Simulation summary

* BaSn3S4 (P21/m): HSE06+D3 calculated smallest valence-to-conduction band separation at the same k-point 1.08 eV, calculated fundamental gap including spin–orbit effects 1.04 eV, theoretical density 5.28 g cm⁻³, energy above the convex hull of competing phases 44 meV atom⁻¹
* AgZn2AlO4 (I-42m): HSE calculated smallest valence-to-conduction band separation at the same k-point 2.43 eV, calculated fundamental gap including spin–orbit effects 1.88 eV
* In2ZrSe3 (P21/m): HSE calculated smallest valence-to-conduction band separation at the same k-point 0.47 eV, calculated fundamental gap including spin–orbit effects 0.35 eV
* ZnAs2 (P21/c): HSE calculated smallest valence-to-conduction band separation at the same k-point 0.92 eV, calculated fundamental gap including spin–orbit effects 0.90 eV [lab value: band gap 0.92 eV, band gap 1.05 eV (monoclinic, exciton optical spectroscopy)]
* AgCuAl2Se4 (I-4): HSE calculated smallest valence-to-conduction band separation at the same k-point 2.24 eV, calculated fundamental gap including spin–orbit effects 2.19 eV
* Li3Ba2NbN4 (C2/c): HSE calculated smallest valence-to-conduction band separation at the same k-point 3.59 eV
* AgGa2PSe2 (I-4m2): r²SCAN+rVV10 calculated smallest valence-to-conduction band separation at the same k-point 0.77 eV
* ordered Hg0.8Cd0.2S (P3m1): HSE calculated smallest valence-to-conduction band separation at the same k-point 0.66 eV